First-principles data

Compound, Space group, System, Theory, Result, lab value
β-trisilicon tetranitride, -, started as P63/m, PET-OMat-S (machine-learned potential), Hill-averaged shear modulus GH 117.8 GPa; Hill-averaged Young's modulus 302.0 GPa; elastic stiffness coefficient c11 399.9 GPa; elastic stiffness coefficient c12 174.9 GPa; elastic stiffness coefficient c13 106.3 GPa; elastic stiffness coefficient c33 507.1 GPa, "shear modulus = 122 GPa (β, ceramic, hot-pressed, directional average), Young's modulus = 304 GPa (β, ceramic, sintered), C11 = 438 GPa (β, gas-pressure sintered polycrystal, single-crystal constants derived from X-ray elastic constants via Kröner model, X-ray diffraction), C12 = 195 GPa (single crystal, Brillouin scattering), C13 = 127 GPa (β, single crystal), C33 = 574 GPa (β, single crystal)"
trigonal Cd1 Hg1 Se1 Te1, P3m1, -, Stillinger-Weber (force field), Hill-averaged shear modulus GH 19.50 GPa; Hill-averaged Young's modulus 51.35 GPa; elastic stiffness coefficient c11 74.45 GPa; elastic stiffness coefficient c12 35.41 GPa; elastic stiffness coefficient c13 30.76 GPa; elastic stiffness coefficient c33 77.16 GPa, -
cubic In4 N3 P1, P4̄3m, -, optB86b-vdW, Hill-averaged shear modulus GH 40.16 GPa; Hill-averaged Young's modulus 106.7 GPa; elastic stiffness coefficient c11 137.0 GPa; elastic stiffness coefficient c12 87.04 GPa; elastic stiffness coefficient c44 55.23 GPa; Voigt-Reuss-Hill Poisson ratio ν_VRH 0.329, -
cubic Ag1 Na3 O1, Pm3̄m, -, LDA, Hill-averaged shear modulus GH 22.14 GPa; Hill-averaged Young's modulus 55.34 GPa; elastic stiffness coefficient c11 73.42 GPa; elastic stiffness coefficient c12 18.58 GPa; elastic stiffness coefficient c44 19.18 GPa, -
rhombohedral Al2 In2 N5 Sc1, R3m, -, PET-OMat-S (machine-learned potential), Hill-averaged shear modulus GH 63.05 GPa; Hill-averaged Young's modulus 165.1 GPa; elastic stiffness coefficient c11 243.2 GPa; elastic stiffness coefficient c12 94.03 GPa; elastic stiffness coefficient c13 80.36 GPa; elastic stiffness coefficient c33 306.8 GPa, -
orthorhombic B2 In1 P3, Imm2, -, MACE-MPA-0 (machine-learned potential), Hill-averaged shear modulus GH 44.71 GPa; Hill-averaged Young's modulus 116.8 GPa, -
rhombohedral graphite (C), R-3m, -, GFN1-xTB (tight binding), Hill-averaged shear modulus GH 110.5 GPa; Hill-averaged Young's modulus 275.4 GPa; elastic stiffness coefficient c11 1169 GPa; elastic stiffness coefficient c12 336.6 GPa; elastic stiffness coefficient c13 2.08 GPa; elastic stiffness coefficient c33 23.83 GPa, "C (diamond, Fd-3m): shear modulus = 535.7 GPa (298 K, isotropic average), Young's modulus = 1200 GPa (approximate value)"
NbFeP, F-43m, -, PET-OMat-S (machine-learned potential), Hill-averaged shear modulus GH 100.7 GPa; Hill-averaged Young's modulus 257.6 GPa; elastic stiffness coefficient c11 337.4 GPa; elastic stiffness coefficient c12 122.0 GPa; elastic stiffness coefficient c44 96.33 GPa; Voigt-Reuss-Hill Poisson ratio ν_VRH 0.279, -
cubic C4 Hf1 Nb3, P4̄3m, -, PET-OMAD-S (machine-learned potential), Hill-averaged shear modulus GH 57.10 GPa; Hill-averaged Young's modulus 155.9 GPa; elastic stiffness coefficient c11 247.3 GPa; elastic stiffness coefficient c12 165.9 GPa; elastic stiffness coefficient c44 71.64 GPa; Voigt-Reuss-Hill Poisson ratio ν_VRH 0.365, -
trigonal Al1 In1 P1 Sb1, P3m1, on the lattice of InAlAsSb, PBEsol, Hill-averaged shear modulus GH 28.03 GPa; Hill-averaged Young's modulus 69.78 GPa; elastic stiffness coefficient c11 85.88 GPa; elastic stiffness coefficient c12 29.20 GPa; elastic stiffness coefficient c13 19.18 GPa; elastic stiffness coefficient c33 103.7 GPa, -
hexagonal N3 Ta2 V1, P6̄m2, -, PET-OMat-S (machine-learned potential), Hill-averaged shear modulus GH 193.3 GPa; Hill-averaged Young's modulus 481.4 GPa; elastic stiffness coefficient c11 515.0 GPa; elastic stiffness coefficient c12 183.8 GPa; elastic stiffness coefficient c13 199.3 GPa; elastic stiffness coefficient c33 663.7 GPa, -
tetragonal Co1 Fe6 Pd5, P4/mmm, -, EAM (force field), Hill-averaged shear modulus GH 50.51 GPa; Hill-averaged Young's modulus 137.7 GPa; elastic stiffness coefficient c11 214.9 GPa; elastic stiffness coefficient c12 146.1 GPa; elastic stiffness coefficient c13 154.5 GPa; elastic stiffness coefficient c33 180.5 GPa, -
CuAu-type InGaAs₂, -, -, PBEsol, Hill-averaged shear modulus GH 32.44 GPa; Hill-averaged Young's modulus 82.71 GPa; total energy with respect to the P3m1 structure -18.56 meV/atom; Voigt-Reuss-Hill Poisson ratio ν_VRH 0.275; empirically predicted hardness HV 4.898 GPa; polycrystalline longitudinal elastic wave velocity vl 4.369 km s⁻¹, -
monoclinic Cu2 In1 O4 Y1, C2/m, -, MACE-MPA-0 (machine-learned potential), Hill-averaged shear modulus GH 31.84 GPa; Hill-averaged Young's modulus 87.34 GPa; Voigt-Reuss-Hill Poisson ratio ν_VRH 0.371; polycrystalline longitudinal elastic wave velocity vl 5.371 km s⁻¹; shear sound speed (polycrystalline) 2.429 km s⁻¹; Debye temperature derived from elastic moduli 329.3 K, -
trigonal S1 Se1 Zr1, P3m1, -, rev-vdW-DF2, Hill-averaged shear modulus GH 24.58 GPa; Hill-averaged Young's modulus 59.81 GPa; elastic stiffness coefficient c11 120.8 GPa; elastic stiffness coefficient c12 24.95 GPa; elastic stiffness coefficient c13 8.72 GPa, -
L12 TiPt₃, Pm3̄m, -, PBE, Hill-averaged shear modulus GH 110.3 GPa; Hill-averaged Young's modulus 286.4 GPa; elastic stiffness coefficient c11 341.2 GPa; elastic stiffness coefficient c12 183.9 GPa; elastic stiffness coefficient c44 138.3 GPa; direction-averaged Drude plasma frequency 2.405 eV, -